MgVO3 in Cmcm by HISS (remark: doubtful) => calculated widest gap near the Fermi level 5.478 eV
orthorhombic CaZr<sub>2</sub>TeO<sub>8</sub> in Cmmm, orthorhombic, P<sub>O</sub> (next to 1 Ca, 1 O and 2 Zr), dopant: P, 12.5% by DFT-LDA => calculated widest gap near the Fermi level 0.923 eV, calculated gap between filled and empty levels 0.000 eV
NiAs-type MgTe in P6<sub>3</sub>/mmc, hexagonal, Ta<sub>Mg</sub>, 1 in every 36 substituted by GW (G0W0@r2SCAN) => calculated widest gap near the Fermi level 0.860 eV, calculated gap between filled and empty levels 0.354 eV [experiment: undoped MgTe (phase not stated): band gap = 3.49 eV]
6H-ZnS, Te<sub>S</sub> (site 1 of 3), 1 in every 24 substituted by r2SCAN+D3(BJ)-ATM => calculated widest gap near the Fermi level 2.266 eV, calculated gap between filled and empty levels 2.266 eV [experiment: undoped ZnS (6H, P63mc): band gap = 3.84 eV]
ZnSnPAs in I212121 by HSE06 hybrid DFT => calculated widest gap near the Fermi level 1.174 eV, calculated gap between filled and empty levels 1.174 eV
orthorhombic KSrBrI<sub>2</sub> in Cmcm, orthorhombic by HISS => calculated widest gap near the Fermi level 5.069 eV, calculated gap between filled and empty levels 5.069 eV
monoclinic mercury zinc selenide (HgZn<sub>7</sub>Se<sub>8</sub>) in Pm, monoclinic, Va<sub>Se</sub><sup>0</sup> (site 5 of 8), calculated in a cell of 32 atoms by PBE0 => calculated widest gap near the Fermi level 2.301 eV, calculated gap between filled and empty levels 2.301 eV
monoclinic Zn<sub>3</sub>S<sub>2</sub>Se in Pm, monoclinic, Va<sub>S</sub><sup>0</sup> (site 1 of 4), calculated in a cell of 24 atoms by r2SCAN meta-GGA => calculated widest gap near the Fermi level 1.806 eV, calculated gap between filled and empty levels 1.806 eV
trigonal Ga<sub>4</sub>P<sub>3</sub>Sb in P3m1, trigonal by PBE0 => calculated widest gap near the Fermi level 0.848 eV, calculated gap between filled and empty levels 0.848 eV
double perovskite Ca<sub>3</sub>TeO<sub>6</sub>, Ag<sub>Ca</sub> (6-fold site), 1 in every 12 substituted by HSE06 hybrid DFT => calculated widest gap near the Fermi level 2.789 eV, calculated gap between filled and empty levels 1.606 eV, net spin moment of the cell 1 μB, largest spin moment on one atom 0.514 μB
tetragonal potassium sodium iridium chloride (K<sub>2</sub>NaIrCl<sub>6</sub>) in I4/m, tetragonal, H<sub>i</sub><sup>0</sup>, calculated in a cell of 30 atoms by r2SCAN meta-GGA => calculated widest gap near the Fermi level 1.211 eV, calculated gap between filled and empty levels 0.831 eV
triclinic cesium calcium cadmium telluride (Cs<sub>2</sub>CaCd<sub>2</sub>Te<sub>4</sub>) in P-1, triclinic, Rb<sub>Cs</sub>, 1 in every 8 substituted by r2SCAN meta-GGA => calculated widest gap near the Fermi level 1.959 eV, calculated gap between filled and empty levels 1.959 eV
modified spinel Mg<sub>2</sub>SiO<sub>4</sub>, Sn<sub>Mg</sub> (site 2 of 3), 1 in every 16 substituted by r2SCAN meta-GGA => calculated widest gap near the Fermi level 3.140 eV, calculated gap between filled and empty levels 3.140 eV [experiment: undoped Mg2SiO4 (forsterite, Pnma): band gap = 8.7 eV (300 K, normal-incidence specular reflectance)]
6H-perovskite Ba<sub>3</sub>CaRu<sub>2</sub>O<sub>9</sub>, Ca<sub>Ba</sub><sup>0</sup> (site 1 of 2), calculated in a cell of 30 atoms by GW (G0W0@r2SCAN) (remark: not the ground state; doubtful: a missing or small moment may come from starting with too little spin, or none) => calculated widest gap near the Fermi level 1.673 eV, calculated gap between filled and empty levels 1.673 eV
orthorhombic B<sub>5</sub>N<sub>3</sub>PAs in Imm2, orthorhombic, Si<sub>P</sub>, 1 in every 5 substituted by HSE06 hybrid DFT (remark: doubtful: the k-mesh, or the interpolation on it, may be too coarse) => calculated widest gap near the Fermi level 0.673 eV
cubic zirconium rhodium arsenide (ZrRhAs) in F-43m, cubic, As<sub>Rh</sub><sup>0</sup>, calculated in a cell of 24 atoms by RS-DDH => calculated widest gap near the Fermi level 0.575 eV, calculated gap between filled and empty levels 0.575 eV
orthorhombic Cd<sub>2</sub>Hg<sub>2</sub>SeTe<sub>3</sub> in Amm2, orthorhombic, Te<sub>Cd</sub><sup>0</sup> (next to 2 Se and 2 Te), calculated in a cell of 32 atoms by HLE17 => calculated widest gap near the Fermi level 0.538 eV, calculated gap between filled and empty levels 0.538 eV
orthorhombic MgSiN2 in Pna21, Se substituting for N (site 2 of 2), 3.12% Se by HISS => calculated widest gap near the Fermi level 3.095 eV, calculated gap between filled and empty levels 2.542 eV, net spin moment of the cell 1 μB, largest spin moment on one atom 0.093 μB [experiment: undoped MgSiN2 (wurtzite-type superstructure, orthorhombic, Pna21): band gap = 5.6 eV (powder, X-ray absorption and emission spectroscopy)]
HgO in P3221, Fe substituting for Hg, 1 in 12 by DD-r2SCANH (remark: doubtful: the moment doesn't fit the electron count, so bands are partly filled on this k-mesh) => calculated widest gap near the Fermi level 1.341 eV, calculated gap between filled and empty levels 0.000 eV, net spin moment of the cell 4.5 μB, largest spin moment on one atom 3.956 μB [experiment: undoped HgO (montroydite, Pnma): band gap = 1.9 eV]
orthorhombic NaPdPS<sub>4</sub> in Fmmm, orthorhombic, P<sub>S</sub><sup>0</sup>, calculated in a cell of 28 atoms by B1WC => calculated widest gap near the Fermi level 1.375 eV, calculated gap between filled and empty levels 1.375 eV, net spin moment of the cell 1 μB, largest spin moment on one atom 0.294 μB
MgAl2O4 in Cmcm, Ir substituting for Al, 1 in 12 by HSE06 hybrid DFT => calculated widest gap near the Fermi level 4.834 eV, calculated gap between filled and empty levels 4.834 eV
trigonal sodium strontium oxide (Na<sub>2</sub>SrO<sub>2</sub>) in P-3m1, trigonal, Y<sub>Sr</sub>, 1 in every 6 substituted by HSE06 hybrid DFT => calculated widest gap near the Fermi level 3.448 eV, calculated gap between filled and empty levels 0.000 eV
sodalite-type Ca<sub>4</sub>Al<sub>6</sub>O<sub>13</sub>, Ag<sub>Ca</sub>, 1 in every 8 substituted by mTASK => calculated widest gap near the Fermi level 5.867 eV, calculated gap between filled and empty levels 0.000 eV
orthorhombic magnesium yttrium oxide (MgY<sub>2</sub>O<sub>4</sub>) in Imma, orthorhombic by r2SCAN meta-GGA => calculated widest gap near the Fermi level 4.234 eV, calculated gap between filled and empty levels 4.234 eV